Calculated properties

* Cu2CdSnS2Se2 (C2), -0.75% equibiaxial strain in (001): DFT (LDA) volume 21.6 Å3/atom
* TiNb5N3 (Cm): DFT (r2SCAN) average of the 3 shortest interatomic distances from the Ti site 2.110 angstrom
* Ag2MgGeTe4 (I-42m), constrained to the K2MgGeTe4 lattice: HISS theoretical Eg 0.73 eV
* gallium niobate (C2/m): DD-PBE0 theoretical Eg 5.77 eV
* intermetallic WMoRu3Ag3 (Amm2): HISS volume 15.4 Å3/atom
* BaZrO3 (R-3): rigid-ion Morse (force field) volume 16.9 Å3/atom [experimental value: BaZrO3 (Pm-3m): volume = 14.73 Å³/atom (diffraction)]
* intermetallic BaSrPdGa (R3m): r2SCAN+rVV10 (remark: doubtful: it includes the strain energy of another functional's geometry) formation energy -0.54 eV per atom
* aluminum scandium nitride (Al2Sc3N5) (C2/m): LC-ωPBE frequency of the lowest Γ-point optical mode (negative values denote imaginary frequencies) 174.0 cm⁻¹
* intermetallic VNiIrPt (Pmmm): DFT (r2SCAN) formation energy -0.41 eV per atom
* C15 NbCo2 (Fd-3m), +3% uniaxial strain along [111]: SevenNet-0 (machine-learned potential) total energy per atom referenced to zero strain 5.513 meV per atom, σ_uniaxial (tensile > 0) 4.585 GPa
* Nb5W3 (R32): DFT (r2SCAN) average DOS within approximately ±0.4 eV of the Fermi level 0.994 states/eV per atom, largest normal-mode wavenumber at the simulation cell's Brillouin-zone center 239.3 cm⁻¹
* cobalt nickel silicide (Co2NiSi3) (C2/m): DFT (r2SCAN) formation energy -0.29 eV per atom
* BaSeI (Immm): DFT-PBEsol frequency of the lowest Γ-point optical mode (negative values denote imaginary frequencies) 37.08 cm⁻¹, mean clamped-ion dielectric constant 4.363, directionally averaged lattice thermal conductivity κL at 300 K 1.363 W/(m·K), directionally averaged lattice thermal conductivity at 300 K without isotope scattering 1.365 W/(m·K), long-wavelength refractive index n∞ averaged over polarisation directions 2.089
* cobalt aluminum germanide (Co2AlGe2) (P-3m1): DFT-PBEsol volume 13.2 Å3/atom
* Ba2Zn (I4/mcm): DFT-PBEsol frequency of the lowest Γ-point optical mode (negative values denote imaginary frequencies) 37.14 cm⁻¹, ρph(300 K) in the ab plane 94.22 uOhm cm, c-axis electron-phonon resistivity at 300 K 72.42 uOhm cm, electron-phonon mass enhancement parameter λ 0.698, mean free path le of conduction electrons at 300 K 2.454 nm
* hafnium telluride (Hf3Te) (Pm-3m): MS0 formation energy -0.23 eV per atom